Calculated properties

We ran DFT-PBEsol on trigonal In4ScYAs5N in P3m1, no. 156 and found that its mass per unit volume is 5.123 g/cm^3, its mean nearest-neighbor separation is 2.521 angstrom, its lattice parameter along the a axis is 4.237 angstrom, its length of lattice vector c is 20.47 angstrom and its mean first-shell distance ⟨R⟩ for the Y site is 2.161 angstrom. When hexagonal ordered Ta0.5Nb0.5P in P-6m2, no. 187 is calculated with DFT-PBEsol, the mass per unit volume is 8.864 g/cm^3, the mean nearest-neighbor separation is 2.519 angstrom, the lattice parameter along the a axis is 3.356 angstrom, the length of lattice vector c is 6.448 angstrom and the average distance from the P site to its 6 nearest neighbors is 2.521 angstrom. We ran DFT-PBE on tetragonal Ta2PtCu in P4/mmm, no. 123 and found that its mass per unit volume is 15.92 g/cm^3, its mean nearest-neighbor separation is 2.756 angstrom, its lattice parameter along the a axis is 3.411 angstrom, its length of lattice vector c is 5.564 angstrom and its average distance from the Ta site to its 14 nearest neighbors is 2.963 angstrom. We ran DFT-PBEsol on hexagonal YGaGe in P-62m, no. 189 and found that its mass per unit volume is 6.389 g/cm^3, its mean nearest-neighbor separation is 2.644 angstrom, its lattice parameter along the a axis is 7.157 angstrom, its length of lattice vector c is 4.064 angstrom and its average distance from the Ge site to its 4 nearest neighbors is 2.728 angstrom. When orthorhombic YSc3InN5 in Cmmm, no. 65 is calculated with DFT-PBEsol, the mass per unit volume is 5.573 g/cm^3, the mean nearest-neighbor separation is 2.249 angstrom, the lattice parameter along the a axis is 4.601 angstrom, the lattice parameter b is 23.01 angstrom and the length of lattice vector c is 4.601 angstrom. When monoclinic ordered In0.5Ga0.5P0.5Sb0.5 in Cm, no. 8 is calculated with r²SCAN+rVV10, the mass per unit volume is 5.197 g/cm^3, the mean nearest-neighbor separation is 2.494 angstrom, the lattice parameter along the a axis is 15.74 angstrom, the lattice parameter b is 4.213 angstrom, the length of lattice vector c is 7.323 angstrom and the cell angle beta (conventional cell) is 117.4 deg. When monoclinic Ga3PAs2 in Cm, no. 8 is calculated with DFT-PBE, the mass per unit volume is 4.755 g/cm^3, the mean nearest-neighbor separation is 2.426 angstrom, the lattice parameter along the a axis is 6.935 angstrom, the lattice parameter b is 12.01 angstrom, the length of lattice vector c is 6.936 angstrom and the cell angle beta (conventional cell) is 109.4 deg. When monoclinic NbZr3Si2Ge2 in Pm, no. 6 is calculated with DFT-PBE, the mass per unit volume is 6.646 g/cm^3, the mean nearest-neighbor separation is 2.631 angstrom, the lattice parameter along the a axis is 5.311 angstrom, the lattice parameter b is 3.840 angstrom, the length of lattice vector c is 6.959 angstrom and the cell angle beta (conventional cell) is 90.72 deg. We ran DFT-PBE on rhombohedral ZrSi6C4Ge3 in R3m, no. 160 and found that its mass per unit volume is 4.181 g/cm^3, its mean nearest-neighbor separation is 2.077 angstrom, its lattice parameter along the a axis is 3.093 angstrom, its length of lattice vector c is 75.58 angstrom and its average distance from the Zr site to its 10 nearest neighbors is 2.991 angstrom. We ran DFT-PBEsol on rhombohedral TiNbSe4 in R-3m, no. 166 and found that its mass per unit volume is 6.712 g/cm^3, its mean nearest-neighbor separation is 2.582 angstrom, its lattice parameter along the a axis is 4.779 angstrom, its length of lattice vector c is 17.14 angstrom and its average distance from the Se site to its 4 nearest neighbors is 2.725 angstrom. We ran DFT-r2SCAN on cubic lead nickel tungstate (Pb2NiWO6) in Fm-3m, no. 225 (-2% axial strain in the [001] direction) and found that its mass per unit volume is 10.03 g/cm^3, its mean nearest-neighbor separation is 2.102 angstrom, its d_min(Pb–first shell) is 2.792 angstrom, its longest Pb–neighbour distance in the first coordination sphere is 2.829 angstrom and its avg. transverse strain ε_T is 0.693 %. We ran DFT-PBEsol on SnPbSeTe in Cm and found that its mass per unit volume is 7.473 g/cm^3, its mean nearest-neighbor separation is 3.009 angstrom, its lattice parameter along the a axis is 14.54 angstrom, its lattice parameter b is 4.373 angstrom, its length of lattice vector c is 7.548 angstrom and its cell angle beta (conventional cell) is 99.62 deg. In experiments on AgGaTe2 (chalcopyrite, I-42d), the density is 6.05 g/cm³ (X-ray). When rhombohedral silver gallium telluride (AgGaTe2) in R3m, no. 160 is calculated with rev-vdW-DF2, the mass per unit volume is 7.086 g/cm^3, the mean nearest-neighbor separation is 2.820 angstrom, the lattice parameter along the a axis is 4.258 angstrom, the length of lattice vector c is 19.38 angstrom and the average distance from the Ag site to its 6 nearest neighbors is 2.805 angstrom. As measured, Rh (Fm-3m) has a density of 12.4 g/cm³ (fcc, 293 K) and a = 3.82 Å (fcc). When face-centered cubic rhodium is calculated with DFT-r2SCAN, the mass per unit volume is 12.46 g/cm^3, the mean nearest-neighbor separation is 2.687 angstrom, the lattice parameter along the a axis is 3.800 angstrom and the average distance from the Rh site to its 12 nearest neighbors is 2.687 angstrom. We ran DFT-PBEsol on trigonal Zr3Mo2AlN6 in P3m1, no. 156 and found that its mass per unit volume is 7.455 g/cm^3, its mean nearest-neighbor separation is 2.180 angstrom, its lattice parameter along the a axis is 2.965 angstrom, its length of lattice vector c is 16.87 angstrom and its average distance from the Al site to its 6 nearest neighbors is 2.070 angstrom. When trigonal ordered PtS1.5Se0.5 in P3m1, no. 156 is calculated with PBE+D3(BJ), the mass per unit volume is 8.180 g/cm^3, the mean nearest-neighbor separation is 2.416 angstrom, the lattice parameter along the a axis is 3.595 angstrom, the length of lattice vector c is 10.25 angstrom and the average distance from the Pt site to its 6 nearest neighbors is 2.422 angstrom. We ran DFT-PBE on monoclinic HfNbC2 in C2/c, no. 15 and found that its mass per unit volume is 10.35 g/cm^3, its mean nearest-neighbor separation is 2.265 angstrom, its lattice parameter along the a axis is 6.449 angstrom, its lattice parameter b is 12.88 angstrom, its length of lattice vector c is 5.586 angstrom and its cell angle beta (conventional cell) is 125.2 deg. We ran DFT-PBE on trigonal PbSiGe2 in P3m1, no. 156 and found that its mass per unit volume is 5.840 g/cm^3, its mean nearest-neighbor separation is 2.520 angstrom, its lattice parameter along the a axis is 4.203 angstrom, its length of lattice vector c is 7.074 angstrom and its average distance from the Pb site to its 4 nearest neighbors is 2.704 angstrom. When triclinic bismuth antimonate (BiSbO4) in P-1, no. 2 (5 GPa) is calculated with DFT-PBEsol, the mass per unit volume is 8.442 g/cm^3, the mean nearest-neighbor separation is 2.021 angstrom and the shortest interatomic distance involving Bi is 2.238 angstrom. When orthorhombic ordered Hf0.25Ti0.75Si in Pmmm, no. 47 is calculated with DFT-PBEsol, the mass per unit volume is 6.046 g/cm^3, the mean nearest-neighbor separation is 2.632 angstrom, the lattice parameter along the a axis is 3.687 angstrom, the lattice parameter b is 4.246 angstrom, the length of lattice vector c is 7.623 angstrom and the average distance from the Hf site to its 12 nearest neighbors is 2.797 angstrom. When tetragonal YGaN2 in I41/amd, no. 141 is calculated with DFT-PBE, the mass per unit volume is 6.105 g/cm^3, the mean nearest-neighbor separation is 2.058 angstrom, the lattice parameter along the a axis is 4.871 angstrom, the length of lattice vector c is 8.557 angstrom and the average distance from the Ga site to its 6 nearest neighbors is 2.286 angstrom. We ran DFT-PBEsol on orthorhombic ordered ZrSi0.5Ge0.5O4 in Pmmm, no. 47 and found that its mass per unit volume is 5.221 g/cm^3, its mean nearest-neighbor separation is 1.924 angstrom, its lattice parameter along the a axis is 3.024 angstrom, its lattice parameter b is 6.512 angstrom, its length of lattice vector c is 6.640 angstrom and its average distance from the Zr site to its 6 nearest neighbors is 2.045 angstrom. We ran DFT-PBE on trigonal InGaAlSb3 in P3m1, no. 156 and found that its mass per unit volume is 4.955 g/cm^3, its mean nearest-neighbor separation is 2.720 angstrom, its lattice parameter along the a axis is 4.499 angstrom, its length of lattice vector c is 11.03 angstrom and its average distance from the Sb site to its 4 nearest neighbors is 2.757 angstrom. When tetragonal Nb8N5 in P4/mmm, no. 123 is calculated with DFT-PBEsol, the mass per unit volume is 8.393 g/cm^3, the mean nearest-neighbor separation is 2.152 angstrom, the lattice parameter along the a axis is 4.307 angstrom, the length of lattice vector c is 8.672 angstrom and the mean first-shell distance ⟨R⟩ for the Nb site is 2.157 angstrom. Experimentally, AlSb (cubic, F-43m) has a density of 4.26 g/cm³ (298 K). We ran DFT-PBE on wurtzite aluminum antimonide and found that its mass per unit volume is 4.083 g/cm^3, its mean nearest-neighbor separation is 2.696 angstrom, its lattice parameter along the a axis is 4.394 angstrom, its length of lattice vector c is 7.234 angstrom and its average distance from the Sb site to its 4 nearest neighbors is 2.698 angstrom. In the lab, SrCl2 (fluorite, Fm-3m) shows a density of 3.052 g/cm³ (300 K, X-ray density). We ran DFT-PBEsol on SrCl2 in Pnnm (remark: doubtful) and found that its mass per unit volume is 2.691 g/cm^3 and its lattice parameter b is 6.645 angstrom. When GdP (Fm-3m) is measured, the density is 6.668 g/cm³ (X-ray) and a = 5.723 Å (NaCl type). When NaCl-type gadolinium phosphide is calculated with DFT-PBEsol, the mass per unit volume is 6.915 g/cm^3, the mean nearest-neighbor separation is 2.827 angstrom, the lattice parameter along the a axis is 5.655 angstrom and the average distance from the P site to its 6 nearest neighbors is 2.827 angstrom. When trigonal Co2RhPt in P3m1, no. 156 is calculated with DFT-PBEsol, the mass per unit volume is 13.55 g/cm^3, the mean nearest-neighbor separation is 2.536 angstrom, the lattice parameter along the a axis is 2.644 angstrom, the length of lattice vector c is 16.83 angstrom and the average distance from the Co site to its 12 nearest neighbors is 2.579 angstrom. When rhombohedral Pb5As in R32, no. 155 is calculated with DFT-PBEsol, the mass per unit volume is 11.05 g/cm^3, the mean nearest-neighbor separation is 3.372 angstrom, the lattice parameter along the a axis is 5.878 angstrom, the length of lattice vector c is 16.74 angstrom and the average distance from the As site to its 12 nearest neighbors is 3.394 angstrom. In experiments on BaC2 (I4/mmm), the density is 3.895 g/cm³ (tetragonal, X-ray) and a = 4.394, c = 7.125 Å (powder, diffraction). We ran DFT-r2SCAN on tetragonal barium carbide in I4/mmm, no. 139 and found that its mass per unit volume is 3.865 g/cm^3, its mean nearest-neighbor separation is 1.835 angstrom, its lattice parameter along the a axis is 4.375 angstrom, its length of lattice vector c is 7.242 angstrom and its average distance from the Ba site to its 10 nearest neighbors is 3.124 angstrom. When tetragonal SrIn2Si2 in P4mm, no. 99 is calculated with DFT-PBEsol, the mass per unit volume is 4.276 g/cm^3, the mean nearest-neighbor separation is 2.814 angstrom, the lattice parameter along the a axis is 4.410 angstrom, the length of lattice vector c is 7.457 angstrom and the average distance from the Sr site to its 9 nearest neighbors is 3.375 angstrom. We ran DFT-PBE on cubic Cs2TaBiS6 in Fm-3m, no. 225 and found that its mass per unit volume is 4.901 g/cm^3, its mean nearest-neighbor separation is 2.727 angstrom, its lattice parameter along the a axis is 10.47 angstrom and its average distance from the Bi site to its 6 nearest neighbors is 2.801 angstrom.